DFT results

TiPdS2 (space group P-6m2) / PBEsol (remark: without LO-TO splitting) / top zone-centre optical mode: 489 cm⁻¹
C18H18Br2N2O2 (space group P-1), at 2 GPa / HSE06+D3(BJ) (remark: without LO-TO splitting) / top zone-centre optical mode: 3446 cm⁻¹
tetragonal LuCoC₂ (space group P4/nmm, tetragonal) / PET-OMat-S (machine-learned potential) (remark: without LO-TO splitting) / top zone-centre optical mode: 1166 cm⁻¹
rhombohedral Mg₃Pb₄S₇ (space group R-3m, rhombohedral) / PET-MAD-S 1.6 (machine-learned potential) (remark: without LO-TO splitting) / top zone-centre optical mode: 329 cm⁻¹
hexagonal CaCuBi (space group P6₃mc, hexagonal) / PET-OMat-S (machine-learned potential) (remark: without LO-TO splitting) / top zone-centre optical mode: 207 cm⁻¹
tetragonal Pd₇Cu (space group I4/mmm, tetragonal) / r²SCAN (remark: without LO-TO splitting) / top zone-centre optical mode: 226 cm⁻¹
tetragonal Li₅CuO₂Te (space group P4/mmm, tetragonal) / PBEsol (remark: without LO-TO splitting) / top zone-centre optical mode: 645 cm⁻¹
tetragonal CO₂ (space group P4₂/mnm, tetragonal) / LDA (remark: without LO-TO splitting) / top zone-centre optical mode: 2440 cm⁻¹; vs expt.: CO2 (alpha-CO2 (cubic), Pa-3): highest zone-centre phonon 2344 cm⁻¹ (film, 65 K, infrared transmission spectroscopy)
AuAlS2 (space group R3m) / PET-MAD-S 1.6 (machine-learned potential) (remark: without LO-TO splitting) / top zone-centre optical mode: 477 cm⁻¹
trigonal In₆Se₅S (space group P3m1, trigonal) / PET-OMAD-S+D3(BJ) (machine-learned potential) (remark: without LO-TO splitting) / top zone-centre optical mode: 265 cm⁻¹
cubic TiCuPtAl (space group F-43m, cubic) / HSE06 (remark: without LO-TO splitting) / top zone-centre optical mode: 289 cm⁻¹
hexagonal Hf₂GaN (space group P6₃/mmc, hexagonal) / PBEsol (remark: without LO-TO splitting) / top zone-centre optical mode: 549 cm⁻¹
monoclinic C₈H₃₂B₆CrO₂ (space group P2₁/c, monoclinic), at 4.5 GPa / rVV10 (remark: not the ground state; without LO-TO splitting) / top zone-centre optical mode: 3106 cm⁻¹
monoclinic ZnCu₂SiTe₃S (space group Pc, monoclinic) / MACE-MPA-0 (machine-learned potential) (remark: without LO-TO splitting) / top zone-centre optical mode: 379 cm⁻¹
tetragonal AgCu₂Cl₄ (space group P-42m, tetragonal) / AM05 (remark: without LO-TO splitting) / top zone-centre optical mode: 261 cm⁻¹
hexagonal Nb₂RuTi₃ (space group P6₃/mmc, hexagonal) / PBEsol (remark: without LO-TO splitting) / top zone-centre optical mode: 395 cm⁻¹
orthorhombic Co₅AgAl₆ (space group Cmmm, orthorhombic) / PET-OMat-S (machine-learned potential) (remark: without LO-TO splitting) / top zone-centre optical mode: 368 cm⁻¹
hexagonal RbSnBi (space group P6₃mc, hexagonal) / N12 (remark: without LO-TO splitting) / top zone-centre optical mode: 143 cm⁻¹
tetragonal Cu₂CaGeTe₄ (space group I-4, tetragonal) / MACE-MPA-0+D3(BJ) (machine-learned potential) (remark: without LO-TO splitting) / top zone-centre optical mode: 201 cm⁻¹
AlCoAg14 (space group Cmmm) / EAM (force field) (remark: without LO-TO splitting) / top zone-centre optical mode: 240 cm⁻¹
tetragonal Ca₂MgAg₄Ga₃ (space group P-4m2, tetragonal) / PBEsol (remark: without LO-TO splitting) / top zone-centre optical mode: 235 cm⁻¹
tetragonal TaMoCo₅Ru (space group P4/mmm, tetragonal) / MACE-MPA-0 (machine-learned potential) (remark: without LO-TO splitting) / top zone-centre optical mode: 242 cm⁻¹
NbRuCu4 (space group F-43m) / PET-OMat-S (machine-learned potential) (remark: without LO-TO splitting) / top zone-centre optical mode: 379 cm⁻¹
tetragonal Mg₂Ta₂Sc (space group I4/mmm, tetragonal) / SevenNet-0 (machine-learned potential) (remark: without LO-TO splitting) / top zone-centre optical mode: 236 cm⁻¹
rhombohedral CS₁₄ (space group R-3m, rhombohedral), at 1.5 GPa / rVV10 (remark: without LO-TO splitting) / top zone-centre optical mode: 1483 cm⁻¹
orthorhombic Ti₂TaAlIr₄Pt₈ (space group Fmm2, orthorhombic) / MACE-MPA-0 (machine-learned potential) (remark: without LO-TO splitting) / top zone-centre optical mode: 258 cm⁻¹
CuInSn (space group R-3m) / PET-OMat-S (machine-learned potential) (remark: without LO-TO splitting) / top zone-centre optical mode: 168 cm⁻¹
tetragonal Ca₂Lu₂O₅ (space group P4/mmm, tetragonal) / MACE-MPA-0 (machine-learned potential) (remark: without LO-TO splitting) / top zone-centre optical mode: 734 cm⁻¹
trigonal Y₃LuSc₂O₉ (space group P3m1, trigonal) / MACE-MPA-0 (machine-learned potential) (remark: without LO-TO splitting) / top zone-centre optical mode: 593 cm⁻¹
trigonal InAl₂ (space group P-3m1, trigonal), -1% biaxial strain in the (0001) plane / WC (remark: without LO-TO splitting) / top zone-centre optical mode: 256 cm⁻¹
triclinic C₄H₁₅B₁₁Br₆Ge (space group P-1, triclinic) / rVV10 (remark: without LO-TO splitting) / top zone-centre optical mode: 3109 cm⁻¹
trigonal Sc₂N₃ (space group P-3m1, trigonal), on the lattice of U2N3 / PBEsol (remark: without LO-TO splitting) / top zone-centre optical mode: 371 cm⁻¹